crystal  space group  case  theory  calculated direct gap E<sub>g</sub>,dir [eV]  expt.
GeSi2O6  C2  +2.4% uniaxial strain along [001]  HSE06@PBE  6.812  -
cubic indium monophosphide  F-43m  -  HSE03  1.319  band gap = 1.35 eV (cubic (-43m))
Na4SnO4  P-1  -  PBE0@PBE  4.494  -
In5AlP6  P-4m2  at 6 GPa  GW (G0W0@PBEsol)  1.975  -
zirconium(IV) selenide (ZrSe<sub>2</sub>)  P4<sub>2</sub>/nmc  -  PW91  0.474  ZrSe2 (P-3m1): smallest direct gap = 1.61 eV
alpha-quartz-type boron orthophosphate  -  -  HSE06@PBE  9.399  -
yttrium orthoniobate (YNbO<sub>4</sub>)  P-4m2  under an applied pressure of 6 GPa  GW (G0W0@PBE)  3.419  YNbO4 (C2/c) at ambient pressure: band gap = 4.1 eV
CaSn3O4  -  sheet  SCAN  2.155  -